crystal & space group & expt. & theory & average volume per atom [Å³ per atom] \\
\hline
pyrochlore-type scandium pyrosilicate & - & Sc2Si2O7 (C2/m): volume = 11.47 Å³/atom (diffraction) & r2SCAN & 9.1 \\
KCu4S3 & P4/mmm & - & r2SCAN & 17.3 \\
tetragonal thallium indium selenide & I4/mcm & volume = 27.77 Å³/atom (diffraction) & r2SCAN+rVV10 & 27.9 \\
Rb2Cu2Cl5 & Ima2 & - & HSE06 & 28.0 \\